DFT results

* Hf2Sn2S7Te in Cm, at 6 GPa: r2SCAN distance from Te to its farthest first-shell neighbor 2.883 angstrom, relative volume variation -10.63 %
* Al2GaInN4 in Pm, monoclinic, +1.5% uniaxial deformation along [100], cell otherwise fixed: PET-OMAD-S+D3(BJ) (machine-learned potential) energy relative to the unstrained structure 2.746 meV per atom, uniaxial stress σ (positive in tension) 4.990 GPa
* SnSiO4 in F-43m, at 5 GPa: r2SCAN me* 0.53 m₀
* B2CaLi4O6 in Pnnm, orthorhombic, ε_biax = +3% in the (100) plane, all other strains zero: HSE06@PBE computed lowest direct band-gap energy E_dir 6.153 eV
* Sr3Hf2SnO9 in P-3m1: r2SCAN (remark: doubtful: it includes the strain energy of another functional's geometry) formation energy per atom -3.33 eV per atom
* Ir2NiPtSi4 in Pm, monoclinic: PET-OMat-S (machine-learned potential) K0 189 GPa
* Heusler Co2MnTi: optB88-vdW K0 171 GPa
* CO2Ti2 in I-4m2, tetragonal, (110) plane strained biaxially by -2.4%: PET-OMat-S+D3(BJ) (machine-learned potential) energy relative to the unstrained structure 6.107 meV per atom, ⟨σ∥⟩ (tension positive) -3.582 GPa
* O6Sn2SrZn in R3, rhombohedral, in the unit cell of ZnCdSn2O6: PBEsol average nearest-neighbor distance ⟨dNN⟩ 2.059 angstrom, mean distance between the strontium site and the 6 closest atoms 2.467 angstrom
* BaSb2Sr2 in Cmc2_1, orthorhombic: PBEsol computed lowest direct band-gap energy E_dir 0.539 eV
* Hf3N8Si3 in R-3m, rhombohedral: PBE me* 0.50 m₀
* MoNbS6W in Cm, monoclinic, ε_biax = +2% in the (100) plane, all other strains zero: optB88-vdW average DOS within approximately ±0.2 eV of the Fermi level 0.313 states/eV per atom, energy relative to the unstrained structure 8.655 meV per atom, ⟨σ∥⟩ (tension positive) 3.572 GPa
* ordered MgS0.5Se0.5 in P-4m2, tetragonal: PBE0@PBE computed lowest direct band-gap energy E_dir 4.492 eV
* CLiNi3 in Pm-3m, cubic: r²SCAN+rVV10 average DOS within approximately ±0.2 eV of the Fermi level 0.599 states/eV per atom, spin polarisation in the vicinity of the Fermi level 47.44 %, maximum atom-resolved spin moment 0.281 Bohr magnetons
* In3GaSe3S in P3m1, -2.4% biaxial strain in the (0001) plane: PBE+D3(BJ) lattice constant a 3.825 angstrom, length of lattice vector c 16.55 angstrom, mass per unit volume 5.412 g/cc, average nearest-neighbor distance ⟨dNN⟩ 2.561 angstrom, minimum distance from S to its nearest neighbors 2.522 angstrom, distance from S to its farthest first-shell neighbor 2.522 angstrom
* Sr3Ni2Sn4O14 in C2: PBE+U computed gap between occupied and unoccupied bands at the sampled k-points (may overestimate the band gap, reported as 0 below 0.1 eV) 0.38 eV
* CdBe5S3Te3 in P3m1: PET-OMAD-S (machine-learned potential) elastic stiffness c44 27.72 GPa, Poisson's ratio (Voigt–Reuss–Hill average) 0.287, longitudinal sound velocity vl (polycrystalline) 4.880 km s⁻¹, isotropic aggregate VS 2.669 km s⁻¹, θD from elastic constants 329.3 K
* WMoReS6, sheet, +1.2% uniaxial strain in its plane, at right angles to a shortest lattice vector: r2SCAN lattice constant a 3.164 angstrom, unit cell dimension b 17.00 angstrom, average nearest-neighbor distance ⟨dNN⟩ 2.389 angstrom, thickness excluding van der Waals radii 3.123 angstrom, minimum distance from W to its nearest neighbors 2.408 angstrom, distance from W to its farthest first-shell neighbor 2.414 angstrom
* Br2Sn in Pnma, orthorhombic, (001) plane strained biaxially by -2.4%: vdW-DF-C09 computed band gap 2.22 eV; vs experimental value: unstrained Br2Sn (Pnma): band gap 3.4 eV (powder, 300 K, diffuse reflectance)
* Al2LaO6Sc in R32, rhombohedral: PBE me* 2.13 m₀
* CuGaW2O8 in C2/c, +2% biaxial strain in the (100) plane: r2SCAN energy relative to the unstrained structure 7.096 meV per atom, ⟨σ∥⟩ (tension positive) 5.455 GPa
* S2Ti in P-3m1, trigonal, (0001) plane strained biaxially by +1.5%: r²SCAN+rVV10 volume per atom 19.7 Å3/atom; vs experimental value: unstrained S2Ti (P-3m1): volume 19.14 Å³/atom (diffraction)
* O6Si2Ti in C222, orthorhombic, at 12 gigapascals: SevenNet-0+D3(BJ) (machine-learned potential) volume per atom 14.2 Å3/atom
* AlBiO3 in P3m1, trigonal: SevenNet-0+D3(BJ) (machine-learned potential) (remark: without LO-TO splitting) highest-frequency Γ mode without LO–TO splitting 730 cm^-1